Computed values

Task: estimate the PET-OMAD-S+D3(BJ) (machine-learned potential) result for BeCdTe<sub>4</sub>Zn<sub>2</sub> (P-42m).
Answer: C44 31.80 GPa, ν<sub>H</sub> 0.317, longitudinal wave velocity of the polycrystalline aggregate 3.842 km s⁻¹, isotropic aggregate V<sub>S</sub> 1.988 km s⁻¹ and Debye temperature Θ<sub>D</sub> from the average sound velocity 221.3 K

Q: What does PBEsol give for BaCaF<sub>4</sub> (Cmcm) (remark: without LO-TO splitting)?
A: The highest-frequency Γ mode without LO–TO splitting is 517 cm⁻¹.

Q: What does r²SCAN give for Al<sub>2</sub>In<sub>3</sub>P<sub>4</sub>Sb (R3m) (+3% biaxial strain in the (0001) plane)?
A: The lowest zone-centre optic mode frequency (negative when imaginary) is 34.17 cm⁻¹.

Task: estimate the PET-MAD-S 1.6 (machine-learned potential) result for Al<sub>2</sub>C<sub>3</sub>InNb<sub>6</sub> (Cm).
Answer: volume 15.0 Å3/atom

Q: What does PBEsol give for CuPdRhZr (Pmmm)?
A: The volume is 14.8 Å3/atom.

Task: estimate the PET-MAD-S 1.6 (machine-learned potential) result for NY<sub>3</sub>Zn (Pm-3m).
Answer: lowest zone-centre optic mode frequency (negative when imaginary) 76.10 cm⁻¹

Task: estimate the PET-OMat-S (machine-learned potential) result for HfInScZn (P4mm).
Answer: VRH shear modulus G 31.89 GPa, VRH-averaged elastic modulus E 84.93 GPa, C11 112.0 GPa, C12 60.74 GPa, C13 78.71 GPa and C33 95.44 GPa

Q: What does SG4 give for RuO2 (P42/mnm)?
A: The volume is 10.3 Å3/atom.
Measurements on RuO2 (P42/mnm) find a volume of 10.45 Å³/atom (diffraction).